DFT results

According to EAM (force field), Ta$_{6}$Mo (C2/m, No. 12) has a V/N of 17.6 Å3/atom. According to PET-OMat-S (machine-learned potential), ZrTi$_{5}$N$_{6}$ (C2/m, No. 12) has a V/N of 10.1 Å3/atom. At the LDA level, SiPBr (C2, No. 5) (remark: doubtful: it relaxed to a cell whose proportions differ from the given one's by over 8%) shows a V/N of 24.2 Å3/atom. At the PBE+D3(BJ) level, PtS$_{2}$ (P$\bar{3}$m1, No. 164) shows a V/N of 17.2 Å3/atom. As measured, it has a volume of 18.26 Å³/atom (diffraction).